NbWS4 (P-6m2), +1.6% biaxial strain in the (0001) plane
functional: vdW-DF-C09
volume per atom: 18.5 Å³/atom

Fe-Co-Ni compound Fe6Co5Ni (Cmmm, No. 65), +1% equibiaxial strain in (100)
functional: EAM (force field)
volume per atom: 11.4 Å³/atom

normal spinel magnesium orthostannate (Fd-3m, No. 227), external pressure of 10 GPa
functional: GGA-PBEsol
calculated smallest direct gap: 2.245 eV

Sr2TiRuO6 (I4/m), +1.2% biaxial strain in the (001) plane
functional: rev-vdW-DF2
total magnetic moment per atom: 0.20 μB per atom

tantalum nickel silicide (Ta3NiSi4) (Pm, No. 6)
functional: GGA-PBEsol
volume per atom: 14.4 Å³/atom

tantalum niobium carbide (Ta3NbC4) (Pmm2, No. 25), [001] axis strained uniaxially by +1%
functional: LDA
volume per atom: 11.2 Å³/atom

TaNb5C3N3 (Cm, No. 8)
functional: SevenNet-0 (machine-learned potential)
remark: without LO-TO splitting
highest phonon wavenumber at q = 0 (without LO–TO splitting): 593 cm-1

B1 neodymium monosulfide, [001] axis strained by +2.4%, remaining dimensions unchanged
functional: GGA-PBEsol
total magnetic moment per atom: 1.84 μB per atom

MgCdZn2O4 (P3m1), +1% biaxial strain in the (11-20) plane
functional: MACE-MPA-0 (machine-learned potential)
volume per atom: 13.5 Å³/atom

Al3InP4 (P-43m), P-42m order
functional: MACE-MPA-0 (machine-learned potential)
energy per atom referenced to the P-43m atomic arrangement: 0.000 meV atom⁻¹

tetragonal SiS2 (I-42d)
functional: GGA-PBEsol
lowest optical-branch frequency at the BZ center (negative for an imaginary mode): 114.5 cm-1

sodium strontium tantalum oxide (NaSrTa2O6) (Cmmm, No. 65), +1% equibiaxial strain in (001)
functional: LDA
D(E) averaged from about 0.2 eV below to about 0.2 eV above EF: 0.168 states/eV per atom
strain energy: 1.905 meV atom⁻¹
average of the two in-plane principal stresses (tension taken as positive): 2.891 GPa

lanthanum yttrium aluminum oxide (LaYAl2O6) (P4/mmm, No. 123)
functional: HSE06@PBE
calculated smallest direct gap: 5.324 eV

D88 pentamolybdenum trisilicide, [0001] axis strained uniaxially by -1%
functional: r²SCAN
average strain perpendicular to the loading direction: 0.264 %

Y3BiO4Se2 (Amm2, No. 38)
functional: r²SCAN
volume per atom: 17.8 Å³/atom

CsRbSnCl6 (F-43m)
functional: SevenNet-0 (machine-learned potential)
formation energy from the elements: -1.59 eV atom⁻¹

iridium nitride (Ir2N) (Fm-3m, No. 225)
functional: r²SCAN
formation energy from the elements: 1.50 eV atom⁻¹

manganese nickel selenide (MnNiSe2) (P-3m1, No. 164), external pressure of 2.5 GPa
functional: HSE03
largest local spin magnetic moment μ_spin: 4.155 μB

BaB2ZrO6 (R-3, No. 148), -2% equibiaxial strain in (0001)
functional: HSE06@PBE
calculated smallest direct gap: 6.853 eV

Ti-Ta-Nb-Ru compound Ti2TaNbRu4 (Pmmm, No. 47)
functional: GGA-PBE
length of lattice vector a: 3.105 Å
cell length b: 6.195 Å
unit cell dimension c: 6.351 Å
mass per unit volume: 10.52 g cm⁻³
average nearest-neighbor distance ⟨dNN⟩: 2.685 Å

HfTi2Ta2N5 (R3m)
functional: GGA-PBE
remark: doubtful
D(E) averaged from about 0.2 eV below to about 0.2 eV above EF: 0.367 states/eV per atom

MnS (manganese(II) sulfide) (P6_3/mmc, No. 194)
functional: WC
largest local spin magnetic moment μ_spin: 3.911 μB
expt.: MnS (α, Fm-3m): ordered moment 5 μB (for Mn, low temperature, neutron diffraction)

titanium cobalt nickel silicide (TiCoNiSi3) (R3m, No. 160), +2% equibiaxial strain in (0001)
functional: GGA-PBE
D(E) averaged from about 0.2 eV below to about 0.2 eV above EF: 0.469 states/eV per atom
strain energy: 8.232 meV atom⁻¹
average of the two in-plane principal stresses (tension taken as positive): 4.876 GPa

Cu6SnGe (Pmm2), +1% uniaxial strain along [001]
functional: SevenNet-0 (machine-learned potential)
volume per atom: 13.6 Å³/atom

In4Te2SeS (I-4m2, No. 119)
functional: PET-MAD-S 1.6 (machine-learned potential)
formation energy from the elements: -0.47 eV atom⁻¹

SnSi4C5 (P3m1), +1% uniaxial strain along [1-100]
functional: HSE06@PBE
calculated smallest direct gap: 3.482 eV

SiO2 (P6422)
functional: GGA-PBEsol
calculated smallest direct gap: 5.750 eV
expt.: SiO2 (P42/mnm): optical gap 8.75 eV (single crystal, 290 K, optical absorption threshold)

2H-aluminum phosphide, [11-20] axis strained uniaxially by +1%
functional: GGA-PBEsol
lowest optical-branch frequency at the BZ center (negative for an imaginary mode): 98.81 cm-1
orientationally averaged electronic relative permittivity εr,∞: 8.396
expt.: unstrained AlP (zinc-blende, F-43m): electronic permittivity 7.5

rhenium phosphide (ReP2) (P6_3/mmc, No. 194)
functional: PET-OMat-S (machine-learned potential)
formation energy from the elements: 0.22 eV atom⁻¹

Li2W2O7 (lithium ditungstate) (P-1, No. 2), -1% equibiaxial strain in (001)
functional: PET-OMat-S (machine-learned potential)
strain energy: 1.019 meV atom⁻¹
average of the two in-plane principal stresses (tension taken as positive): -1.261 GPa

Cl (chlorine), two-dimensional structure
functional: PBE+D3
WF: 6.59 eV

potassium copper hydride (KCuH3) (I4/mcm, No. 140), +3% equibiaxial strain in (001)
functional: HSE06
calculated E_gap: 0.00 eV